DFT results

Compound  Symmetry  Method  Mean atomic volume [Å³/atom]  experimental value
F9 N2 Rb3  P321  r²SCAN+rVV10  20.5  -
Cl1 Cu1 Hg1 S1  Pmma  r²SCAN+rVV10  22.1  Cl1 Cu1 Hg1 S1 (Pbam): volume 22.36 Å³/atom (diffraction)
Cl8 K2 Mo1 Tl1  P2/m  r²SCAN+U+rVV10  28.6  -
Ga1 Mg1 Zn11  C2/m  r2SCAN  15.2  -
Bi2 Pb4 Te7  R$\bar{3}$m  r²SCAN+rVV10  34.5  -
Ga5 Ir6 Ni1  Immm  r2SCAN  13.6  -
Ag2 Cl2 F1  Cc  r2SCAN  20.2  -
Br6 K2 Se1  P4/mnc  r²SCAN+rVV10  30.7  Br6 K2 Se1 (Fm-3m): volume 30.91 Å³/atom (diffraction)
Al3 Ba4 Si5  P$\bar{6}$m2  r2SCAN  27.3  -
Ga1 Mo1 Sc1  Imma  r2SCAN  17.6  -
Ge6 Pr2 Zn3  Cmcm  r2SCAN  19.9  volume 19.79 Å³/atom (293 K, diffraction)
ordered In$_{0.75}$Ga$_{0.25}$  Pmmn  r2SCAN  24.9  -
As2 Ti1  Pnma  r2SCAN  16.8  -
Ba5 Ge2 Sn1  I4/mcm  r2SCAN  40.2  -
ScV4Al8  I4/mmm  r2SCAN  16.5  -
Sc6Ga2CO  Fm-3m  r2SCAN  17.0  -